Computed values

When wurtzite CdSe is calculated with GGA-PBEsol, the V/N is 28.0 Å^3/atom. As measured, it has a volume of 28.05 Å³/atom (diffraction).